{"formula": "Al3GaP2As2", "sg": "Amm2, orthorhombic", "xc": "hybrid DFT (HSE06)", "computed band gap [eV]": 1.9}
{"formula": "WVSiGe3", "sg": "C2", "xc": "PET-OMat-S (machine-learned potential)", "remark": "without LO-TO splitting", "highest zone-center phonon [cm-1]": 364}
{"formula": "FeNi7B4", "sg": "Cmm2", "xc": "DFT (LDA)", "magnetic moment [μB/atom]": 0.2}
{"formula": "Hf2K2O5", "sg": "C2/m, monoclinic", "xc": "TPSS", "volume [Å³/atom]": 19}
{"formula": "GaNi9Ge2", "sg": "I4/mmm, tetragonal", "case": "I4/mmm order with 56% unlike pairs", "xc": "DFT (PBEsol)", "formation energy [eV/atom]": -0.3}
{"formula": "Fe2Co2Cu5Au3", "sg": "Cm", "case": "-1.5% biaxial strain in the (001) plane, other dimensions held", "xc": "DFT (r2SCAN)", "density of states within about 0.4 eV of the Fermi level [states/eV per atom]": 0.519, "spin polarisation near the Fermi level [%]": -48.99, "largest spin moment on one atom [μB]": 3.116, "energy relative to the unstrained cell [meV/atom]": 6.229, "mean in-plane stress, positive in tension [GPa]": -5.207}
{"formula": "PtNb8", "sg": "Fmmm, orthorhombic", "xc": "MACE-MPA-0 (machine-learned potential)", "volume [Å³/atom]": 18}
{"formula": "Cu2KRbC4", "sg": "P-4m2, tetragonal", "case": "at 4 GPa", "xc": "rSCAN", "electron effective mass [m_e]": 0.31}
{"formula": "MnCaPH", "sg": "P63mc, hexagonal", "case": "on the lattice of CaZnPH", "xc": "hybrid DFT (HSE06)", "largest spin moment on one atom [μB]": 4.327}
{"formula": "cubic spinel magnesium manganite", "xc": "DFT (r2SCAN)", "volume [Å³/atom]": 11, "expt.": "MgMn2O4 (I41/amd): volume = 10.88 Å³/atom (diffraction)"}
{"formula": "NbTa3Rb4O12", "sg": "Im-3m, cubic", "xc": "DFT (r2SCAN)", "volume [Å³/atom]": 13}
{"formula": "COTe", "sg": "R3m, rhombohedral", "xc": "HSE06+D3", "lattice constant a [Å]": 7.053, "lattice constant c [Å]": 6.308, "density [g/cm³]": 2.852, "mean distance to the nearest neighbour [Å]": 1.413, "shortest distance from O to its first shell of neighbours [Å]": 1.156, "longest distance from O to its first shell of neighbours [Å]": 1.156}
{"formula": "Pb3STeSe", "sg": "C2/m, monoclinic", "case": "-2.4% biaxial strain in the (100) plane", "xc": "DFT (r2SCAN)", "hole mass (harmonic mean over directions) [m_e]": 0.135, "energy relative to the unstrained cell [meV/atom]": 7.439, "mean in-plane stress, positive in tension [GPa]": -1.682}
{"formula": "OsTaP", "sg": "Pnma, orthorhombic", "xc": "PET-MAD-S 1.6 (machine-learned potential)", "remark": "without LO-TO splitting", "highest zone-center phonon [cm-1]": 416}
{"formula": "La3Sb2Te", "sg": "P63/mmc, hexagonal", "xc": "PET-MAD-S 1.6 (machine-learned potential)", "elastic constant C44 [GPa]": 36.85, "Poisson's ratio (Hill average)": 0.277, "longitudinal speed of sound in a polycrystal [km/s]": 3.737, "transverse speed of sound in a polycrystal [km/s]": 2.075, "elastic Debye temperature [K]": 209.9}
{"formula": "BaIn2SnO6", "sg": "R-3", "xc": "DFT (r2SCAN)", "elastic constant C33 [GPa]": 125.8, "elastic constant C44 [GPa]": 22.84, "Poisson's ratio (Hill average)": 0.297, "longitudinal speed of sound in a polycrystal [km/s]": 5.105, "transverse speed of sound in a polycrystal [km/s]": 2.743, "elastic Debye temperature [K]": 355.5}
{"formula": "Al8Ru2W", "sg": "C2/m, monoclinic", "xc": "PET-MAD-S 1.6 (machine-learned potential)", "remark": "without LO-TO splitting", "highest zone-center phonon [cm-1]": 396}
{"formula": "Mn8CrVTa6", "sg": "I4/mmm, tetragonal", "xc": "DFT (r2SCAN)", "lowest optical phonon at the zone centre (negative if imaginary) [cm⁻¹]": 68.66}
{"formula": "Mg14Si5O24", "sg": "Pbam, orthorhombic", "case": "+1% biaxial strain in the (001) plane", "xc": "hybrid DFT (HSE06)", "computed band gap [eV]": 6.6}
{"formula": "CrTa2HfC3", "sg": "R3m, rhombohedral", "xc": "PET-OMat-S (machine-learned potential)", "shear modulus (Hill average) [GPa]": 113.8, "Young's modulus (Hill average) [GPa]": 287.9, "elastic constant C11 [GPa]": 404.9, "elastic constant C12 [GPa]": 107.4, "elastic constant C13 [GPa]": 118.5, "elastic constant C33 [GPa]": 341.4}
{"formula": "Ga4AlNP4", "sg": "R3m, rhombohedral", "case": "-4.5% biaxial strain in the (0001) plane, other dimensions held", "xc": "DFT (LDA)", "energy relative to the unstrained cell [meV/atom]": 58.56, "mean in-plane stress, positive in tension [GPa]": -12.78}
{"formula": "CuVO2", "sg": "P63/mmc, hexagonal", "xc": "r2SCAN+SOC", "remark": "doubtful: the result may owe much to the strain of another method's geometry", "computed band gap [eV]": 0.0}
{"formula": "Cu3N", "sg": "Pm-3m", "case": "-0.8% biaxial strain in the (110) plane", "xc": "LC-ωPBE", "computed band gap [eV]": 4.8, "expt.": "unstrained Cu3N (anti-ReO3, Pm-3m): optical gap = 1.92 eV (UV-vis absorption)"}
{"formula": "Ni2CuAu9", "sg": "Cmmm, orthorhombic", "xc": "DFT (PBEsol)", "volume [Å³/atom]": 15}